Simulation summary

When spinel Y2CdS4 is calculated with DFT-LDA, the directional harmonic mean hole mass ⟨1/mh*⟩⁻¹ is 0.459 m₀.
When CSi3 (C2) is calculated with r2SCAN+rVV10 (remark: doubtful: it includes the strain energy of another functional's geometry), the formation energy is 0.43 eV/atom.
Experiment gives MgO (Fm-3m) a volume of 9.33 Å³/atom (298 K, diffraction). We ran GGA-PBE on MgO (Fm-3m) and found that its mean atomic volume is 9.6 A^3/atom.
We ran GGA-PBEsol on Pb2GaNbO6 (Amm2, #38) and found that its density ρ is 8.829 g/cc, its average nearest-neighbor distance is 2.040 Å, its lattice parameter along the a axis is 7.919 Å, its b-axis lattice constant is 5.638 Å, its c is 5.670 Å and its average Ga-site bond length (6 nearest neighbors) is 2.005 Å.
When Mo4SSe4Te3 (P3m1, #156) (biaxially strained by +1% in the (0001) plane) is calculated with PBE+D3(BJ), the softest optical mode frequency at q = 0 (negative if unstable) is 19.27 cm^-1.
Experimentally, unstrained AlN (P63mc) has a volume of 10.43 Å³/atom (diffraction). When wurtzite AlN (biaxially strained by -1% in the (0001) plane) is calculated with GGA-PBE, the mean atomic volume is 10.5 A^3/atom.
When Ca8ZnSnO10 (R-3m, #166) is calculated with GGA-PBE, the formation energy is -2.57 eV/atom.
We ran r2SCAN+D3(BJ) on TiSn3Se8 (C2/m) (-1% biaxial strain in the (100) plane) and found that its lattice parameter along the a axis is 25.57 Å, its b-axis lattice constant is 3.725 Å, its c is 6.521 Å, its density ρ is 5.714 g/cc, its average nearest-neighbor distance is 2.647 Å and its shortest Sn nearest-neighbour distance is 2.684 Å.
We ran rev-vdW-DF2 on NbW3Se8 (Pm, #6) and found that its mean atomic volume is 21.1 A^3/atom.
We ran r²SCAN on NbTi3O8 (Pmm2, #25) (+2.4% biaxial strain in (010), no Poisson relaxation) and found that its strain energy is 17.14 meV atom⁻¹ and its average in-plane stress (tensile positive) is 6.533 GPa.
When CoFeNi2 (P4mm, #99) (uniaxially strained by +2% along [001]) is calculated with r²SCAN, the net magnetic moment μ is 1.52 μB per atom.
Experimentally, MnAl (τ, P4/mmm) has an ordered moment of 1.94 μB (for Mn). When tau-MnAl (P4/mmm) is calculated with GGA-PBEsol, the DOS near EF (about ±0.2 eV) is 0.545 states/eV per atom, the Fermi-surface average of vF is 4.640 10⁵ m/s, the DOS spin polarization near EF is -39.68 % and the largest on-site spin moment is 2.277 Bohr magnetons.
When unstrained InGaS3 (P61) is measured, the band gap is 2.73 eV (imaging spectroscopic ellipsometry). When InGaS3 (C2/m) (-2% biaxial strain in the (100) plane) is calculated with GLLB-SC, the calculated minimum direct band gap is 2.169 eV.
When Li2PbNAs (P4/mmm, #123) (biaxially strained by -1% in the (001) plane) is calculated with GGA-PBE, the DOS near EF (about ±0.2 eV) is 0.556 states/eV per atom, the strain energy is 1.670 meV atom⁻¹ and the average in-plane stress (tensile positive) is -1.477 GPa.
We ran MEAM (force field) on PdNi2 (Immm, #71) (uniaxially strained by -0.75% along [001]) and found that its strain energy is 0.386 meV atom⁻¹ and its uniaxial stress (tension positive) is -1.346 GPa.
Experiment gives Ni (Fm-3m) a volume of 10.94 Å³/atom (293 K, diffraction). We ran CHGNet 0.3.0 (machine-learned potential) on hexagonal close-packed Ni and found that its mean atomic volume is 10.7 A^3/atom.